Computed values

r²SCAN run on BaAlBO₃F₂ (P6₃/m) finished: CBM effective mass = 0.46 m₀
B3PW91 run on CdHfN2 (P3m1) finished: calculated E_g (direct) = 2.557 eV
HISS run on LaGa₂ (P6/mmm), [11̄00] axis strained by +2%, remaining dimensions unchanged (remark: without LO-TO splitting) finished: top zone-centre optical mode = 250 cm-1
GGA-PBEsol run on CaB₆ (Pm3̄m) finished: bulk elastic modulus = 153 GPa [lab value: bulk modulus 170 GPa (powder, synchrotron XRD in a diamond anvil cell at room temperature)]